WC gives FeO6Pb2Ti (P4/mmm) a magnetic moment per atom of 0.34 μB/atom.
GGA-PBEsol gives BrFe2P (R-3m) a magnetic moment per atom of 0.49 μB/atom.
PW91 predicts that CoFeMn2 (P4mm) (-0.75% biaxial strain in the (110) plane) has a magnetic moment per atom of 1.70 μB/atom.
GGA-PBEsol predicts that tetragonal Mn2Sb (remark: not the ground state) has a magnetic moment per atom of 1.81 μB/atom. When it is measured, the net moment is 0.58 μB/atom (roughly, on a bulk sample).
GGA-PBE gives Bi2FeO6Ru (R3) (-1.6% biaxial strain in the (0001) plane) a magnetic moment per atom of 0.39 μB/atom.
GGA-PBE gives Mn3Si6Ta2Zr (Immm) a magnetic moment per atom of 0.29 μB/atom.
GGA-PBE gives BCRu (P-6m2) (remark: not the ground state; doubtful) a magnetic moment per atom of 0.31 μB/atom.
GGA-PBEsol predicts that Nd2AlGaO6 (R-3) (+3% biaxial strain in the (0001) plane) has a magnetic moment per atom of 0.60 μB/atom.
PBE+U gives F7MnTlZr (Cmcm) a magnetic moment per atom of 0.50 μB/atom.
GGA-PBE gives a sheet of MnTe (on the lattice of CuTe) a magnetic moment per atom of 0.87 μB/atom.
TPSS predicts that CCo2Mn6N (P4/mmm) (on the lattice of Mn6Hg2CN) has a magnetic moment per atom of 2.33 μB/atom.
HSE gives In2O7Os2 (Fd-3m) a magnetic moment per atom of 0.36 μB/atom.
r²SCAN gives Co3F12K2Sn (R-3m) a magnetic moment per atom of 0.17 μB/atom.
r²SCAN+rVV10 predicts that H12N6NiO4 (C2/m) (+3.6% uniaxial strain along [010]) has a magnetic moment per atom of 0.09 μB/atom.
r²SCAN gives Fe2NiPt (Cmmm) a magnetic moment per atom of 1.76 μB/atom.
r²SCAN predicts that wolframite-type NiO4W (+3% uniaxial strain along [100], other dimensions held) (remark: not the ground state) has a magnetic moment per atom of 0.33 μB/atom.